DFT results

When CdSnMg2Se4 [C2/m] (biaxially strained by -0.75% in the (010) plane) is calculated with PET-MAD-S 1.6 (machine-learned potential), the volume is 23 Å³/atom.
When GaBP2 [P3m1] (-0.8% biaxial strain in the (11-20) plane) is calculated with LDA, the volume is 15 Å³/atom.
When Ba3SiO [Pm-3m] is calculated with MACE-MPA-0 (machine-learned potential), the bulk modulus is 44 GPa.
When cation-ordered rock-salt NbLi3O4 is calculated with DD-RSH-CAM, the calculated smallest direct gap is 7.298 eV.
When Zn2Cr4CS [P-3m1] is calculated with r²SCAN (remark: not the ground state; doubtful: it relaxed to a cell whose proportions differ from the given one's by over 8%), the magnetic moment is 1.1 μB/atom.
When Sc2CoAlGe [C2/m] is calculated with LDA (remark: doubtful: it includes the strain energy of another functional's geometry), the formation energy is -0.7 eV/atom.
When Ag2W2NbTa3 [Pmm2] (pressure: 3 GPa) is calculated with optB88-vdW, the calculated band gap is 0.0 eV.
In the lab, Ag2BaAs2 (I4/mmm) shows a volume of 23.02 Å³/atom (295 K, diffraction). When Ag2BaAs2 [I4/mmm] is calculated with optB88-vdW, the volume is 24 Å³/atom.